First-principles data

Q: What does LAK give for Mg4BiAsN6 in Cm?
A: The theoretical bandgap energy is 1.9 eV.

Q: What does DFT-PBEsol give for CaYSe2 in R-3m?
A: The theoretical bandgap energy is 0.0 eV.

Q: What does TPSSh give for sodium lithium cobalt oxide (NaLiCo2O4) in R-3m, No. 166 (superlattice with 1/1 periodicity)?
A: The theoretical bandgap energy is 2.8 eV.

Measurements on YIn3 (L1_2, Pm-3m) find a band gap of 0 eV (a metal, no gap).
Q: What does DFT-PBEsol give for the Y-In compound YIn3 in P63/mmc, No. 194?
A: The theoretical bandgap energy is 0.0 eV.

Task: estimate the DFT-HSE06 result for AlB2N3 in I-4m2, No. 119 (under biaxial strain of +2.25% in the (110) plane, other dimensions fixed).
Answer: theoretical bandgap energy 4.4 eV

As measured, Sr2CrNbO6 (Fm-3m) at ambient pressure has a band gap of 2.36 eV (diffuse reflectance).
Task: estimate the DFT-PBEsol result for strontium chromium niobium oxide (Sr2CrNbO6) in C2/m, No. 12 (at a pressure of 4 GPa) (remark: not the ground state).
Answer: theoretical bandgap energy 0.3 eV

In experiments on YSe (Fm-3m), the band gap is 0 eV (a metal, no gap).
Task: estimate the DFT-HSE06 result for rocksalt YSe in Fm-3m, No. 225.
Answer: theoretical bandgap energy 0.0 eV

Task: estimate the DFT-HSE06 result for Ca4Au2AsP in P2/m.
Answer: theoretical bandgap energy 0.6 eV

Q: What does HSEsol give for V-phase Sc2AlSi2?
A: The theoretical bandgap energy is 0.0 eV.

Task: estimate the DFT-HSE06 result for RbMgP3O6 in R3, No. 146.
Answer: theoretical bandgap energy 5.5 eV

In experiments on Ti3Au (Pm-3n), the band gap is 0 eV (A15, a metal, no gap).
Task: estimate the DFT-HSE06 result for β-Ti3Au in Pm-3n, No. 223.
Answer: theoretical bandgap energy 0.0 eV

Q: What does HSE03+SOC give for hafnium ruthenium nitride (Hf2RuN3) in Immm, No. 71?
A: The theoretical bandgap energy is 0.0 eV.

Q: What does revTPSS give for Ag4SiGeSe6 in Cm (on the lattice of Ag4SiGeS6)?
A: The theoretical bandgap energy is 0.0 eV.

Task: estimate the DFT-PBEsol result for the V-Al compound V2Al in I4/mmm, No. 139.
Answer: theoretical bandgap energy 0.0 eV

Experiment gives unstrained AgGaTe2 (chalcopyrite, I-42d) a band gap of 1.35 eV.
Task: estimate the DFT-HSE06 result for chalcopyrite AgGaTe2 ([110] axis strained uniaxially by -2.25%).
Answer: theoretical bandgap energy 1.2 eV

Task: estimate the DFT-HSE06 result for Sn3GeSe4 in Cm, No. 8.
Answer: theoretical bandgap energy 1.4 eV